First-principles data

crystal  space group  case  experimental value  functional  remark  result
Ba2PdO3  Immm  +1.5% biaxial strain in the (001) plane  unstrained Ba2PdO3 (Immm): volume 17.39 Å³/atom (diffraction)  DFT-PBEsol  -  cell volume per atom 17.6 Å³/atom
LiAlCl2Br2  Cm  -  -  PBE+D3(BJ)  -  m_e* 0.44 m_e
LiHg5O3F5  R3m  -  -  SevenNet-0 (machine-learned potential)  -  c44 6.70 GPa
YIn4N5  R-3m  -  -  PET-MAD-S 1.6 (machine-learned potential)  -  Voigt–Reuss–Hill shear modulus 99.41 GPa; E_VRH 251.6 GPa; c11 334.1 GPa; c12 113.3 GPa; c13 92.83 GPa; c33 341.2 GPa
MgIr2Al  Fm-3m  -  -  WC  -  calculated E_g 0.00 eV
ordered Ga1.5Al0.5BN3  Amm2  -  -  rev-vdW-DF2  -  a 6.619 Å; b 2.901 Å; unit cell dimension c 15.76 Å; ρ 3.751 g/cm3; mean nearest-neighbour (NN) spacing 1.638 Å
ordered Cd0.5Zn0.5Cl2  -  2D sheet, biaxially strained in plane by +1%  -  DFT-HSE06  -  calculated E_g 5.45 eV
Fe2PtNi  Cmmm  -  -  DFT-r2SCAN  doubtful: it includes the strain energy of another functional's geometry  ΔH_f -0.19 eV/atom
Ge3As4  Fd-3m  -  -  DFT-PBEsol  -  electronic density of states near the Fermi level (within about 0.4 eV) 0.576 states/eV per atom
ordered PtS0.5Se1.5  C2/m  -  -  PBE+D3(BJ)  -  electronic density of states near the Fermi level (within about 0.4 eV) 0.216 states/eV per atom; relative energy vs. Pm ordering 0.786 meV/atom
ordered PbS0.25Te0.75  Pm  -  -  revTPSS  doubtful: it includes the strain energy of another functional's geometry  ΔH_f -0.39 eV/atom
TiSiN2O  Cc  -  -  PBE+rVV10L  doubtful: it includes the strain energy of another functional's geometry  ΔH_f -1.72 eV/atom
Si2CGe  Cm  -  -  DFT-r2SCAN  -  a 11.44 Å; b 3.435 Å; unit cell dimension c 6.163 Å; ρ 3.919 g/cm3; mean nearest-neighbour (NN) spacing 2.028 Å; conventional unit-cell parameter β 99.68 deg
Y2Bi2AsCl  P3m1  -  -  PBE+D3(BJ)  -  cell volume per atom 28.9 Å³/atom
ordered MoS1.5Te0.5  P3m1  +3% [0001] uniaxial strain  -  PBE+D3(BJ)  -  cell volume per atom 19.3 Å³/atom
BaPb2Sn3O9  P4/mmm  -  -  DFT (LDA)  -  ΔH_f -2.05 eV/atom
MnFe  Pm-3m  +1.5% [111] uniaxial strain  -  DFT-PBEsol  -  magnetization M 1.53 μ_B/atom
Ga4AsN3  Cm  -  -  LAK  -  electronic density of states near the Fermi level (within about 0.2 eV) 0.049 states/eV per atom
Ga4TeSeS2  P3m1  +0.8% biaxial strain in the (0001) plane  -  DFT (LDA)  -  energy relative to the unstrained structure 1.071 meV/atom; average in-plane stress (tensile positive) 0.888 GPa
PbSrTi2O6  P4mm  on the lattice of BaSrTi2O6  Pb0.5Sr0.5TiO3 (alloy): optical gap 3.55 eV (film)  DFT-PBE  -  calculated E_g 1.77 eV
Ge7C  C2/m  -  -  DFT-r2SCAN  doubtful: it includes the strain energy of another functional's geometry  ΔH_f 0.28 eV/atom
Ba2PbSnO6  P4/mmm  -  -  DFT-PBE  -  ρ 7.396 g/cm3; mean nearest-neighbour (NN) spacing 2.285 Å; a 4.274 Å; unit cell dimension c 8.562 Å; average Ba-site bond length (12 nearest neighbors) 3.024 Å
ordered MgSn0.5Si0.5N2  C2  at p = 16 GPa  -  GLLB-SC  -  calculated direct gap E_g,dir 4.711 eV
NaSbTe2  R-3m  +2.4% [0001] uniaxial strain  -  PBE+D3(BJ)  -  energy relative to the unstrained structure 1.723 meV/atom; tension-positive uniaxial stress 0.773 GPa